Simulation summary

PBEsol+D3(BJ) gives AuAg$_2$Cd [P-3m1, trigonal] a density of states within about 0.2 eV of the Fermi level of 0.270 states/eV per atom and a mean Fermi velocity of 11.51 10⁵ m/s.
WC+SOC predicts that blue gold (AuIn$_2$) has a density of states within about 0.2 eV of the Fermi level of 0.352 states/eV per atom and a mean Fermi velocity of 10.98 10⁵ m/s.
r²SCAN+SOC predicts that Mo2N [P42/mnm] has a density of states within about 0.2 eV of the Fermi level of 0.656 states/eV per atom.
DFT (r2SCAN) gives MoAg [Pmma, orthorhombic] a density of states within about 0.2 eV of the Fermi level of 0.790 states/eV per atom, a mean Fermi velocity of 4.002 10⁵ m/s, a Drude plasma energy (mean over directions) of 5.423 eV and a resistivity times mean free path, ρλ (mean over directions) of 8.293 10⁻¹⁶ Ω m².
DFT-PBEsol predicts that Pt$_2$Ga$_3$ [P-3m1, trigonal] (same cell size and shape as Ni$_2$Ga$_3$) has a density of states within about 0.2 eV of the Fermi level of 0.172 states/eV per atom.
DFT (r2SCAN) predicts that Ta$_2$Ag [P-3m1, trigonal] (same cell size and shape as Mo$_2$Ag) has a density of states within about 0.2 eV of the Fermi level of 0.891 states/eV per atom, a mean Fermi velocity of 4.062 10⁵ m/s, a Drude plasma energy (mean over directions) of 6.469 eV, a Drude plasma energy (in the basal plane) of 5.204 eV, a Drude plasma energy (along c) of 8.449 eV and a resistivity times mean free path, ρλ (mean over directions) of 7.292 10⁻¹⁶ Ω m².
PBE+SOC gives CaNi$_2$Si$_2$ [I4/mmm, tetragonal] (same cell size and shape as LaNi$_2$Si$_2$) a density of states within about 0.2 eV of the Fermi level of 0.594 states/eV per atom.
DFT (r2SCAN) gives Al$_2$NP [R-3m, rhombohedral] a density of states within about 0.2 eV of the Fermi level of 0.182 states/eV per atom and a mean Fermi velocity of 8.425 10⁵ m/s.
revPBE predicts that WGeSi [I4mm, tetragonal] has a density of states within about 0.2 eV of the Fermi level of 0.182 states/eV per atom and a mean Fermi velocity of 4.679 10⁵ m/s.
DFT-PBEsol gives tetragonal Pt$_2$Si ([100], [001] shear strain component = +2.25%) a density of states within about 0.2 eV of the Fermi level of 0.249 states/eV per atom, a mean Fermi velocity of 10.47 10⁵ m/s, a Drude plasma energy (mean over directions) of 7.260 eV, a resistivity times mean free path, ρλ (mean over directions) of 10.74 10⁻¹⁶ Ω m², an energy relative to the unstrained cell of 1.690 meV/atom and a shear stress of 1.518 GPa.
When unstrained Cu (Fm-3m) is measured, the plasma energy is 9.3 eV (bulk), the plasma energy is 8.8 eV (by fitting optical data) and the plasma energy is 8.8 eV (Drude fit to optical data). rVV10 gives Cu [Fm-3m] (-0.8% biaxial strain in the (001) plane) a density of states within about 0.2 eV of the Fermi level of 0.305 states/eV per atom, a mean Fermi velocity of 10.91 10⁵ m/s, a Drude plasma energy (mean over directions) of 8.891 eV, a Drude plasma energy (in the basal plane) of 8.886 eV, a Drude plasma energy (along c) of 8.903 eV and a resistivity times mean free path, ρλ (mean over directions) of 6.808 10⁻¹⁶ Ω m².
WC predicts that gamma''-NbNi$_3$ [I4/mmm, tetragonal] has a density of states within about 0.2 eV of the Fermi level of 0.413 states/eV per atom and a mean Fermi velocity of 4.060 10⁵ m/s.
DFT-PBE predicts that AgAu3 [P-3m1] has a density of states within about 0.2 eV of the Fermi level of 0.280 states/eV per atom and a mean Fermi velocity of 12.72 10⁵ m/s.
DFT (r2SCAN) predicts that Ti$_2$HfC$_3$ [I4/mmm, tetragonal] has a density of states within about 0.2 eV of the Fermi level of 0.125 states/eV per atom, a Drude plasma energy (mean over directions) of 3.246 eV, a Drude plasma energy (in the basal plane) of 3.109 eV, a resistivity times mean free path, ρλ (mean over directions) of 28.75 10⁻¹⁶ Ω m², a resistivity times mean free path, ρλ (in the basal plane) of 31.23 10⁻¹⁶ Ω m² and a resistivity times mean free path, ρλ (along c) of 24.82 10⁻¹⁶ Ω m².
DFT-PBE predicts that TaWN$_2$ [P-6m2, hexagonal] has a density of states within about 0.2 eV of the Fermi level of 0.406 states/eV per atom and a mean Fermi velocity of 5.564 10⁵ m/s.
optB88-vdW predicts that C15 KBi$_2$ (remark: doubtful) has a density of states within about 0.2 eV of the Fermi level of 0.316 states/eV per atom.